Computed values

monoclinic Ca<sub>8</sub>Mn<sub>15</sub>Sb<sub>16</sub>Sn (Cm, #8); r²SCAN+rVV10; V/N 26.3 A^3/atom
RbLiSe (P4/nmm); r²SCAN; V/N 26.6 A^3/atom
hexagonal Al<sub>3</sub>C<sub>6</sub>Nb<sub>4</sub> (P6<sub>3</sub>/mmc, #194); r²SCAN; V/N 11.2 A^3/atom
clinohedrite (CaZnSiO<sub>4</sub>·H<sub>2</sub>O); r²SCAN; V/N 10.7 A^3/atom [measured: volume = 10.78 Å³/atom (diffraction)]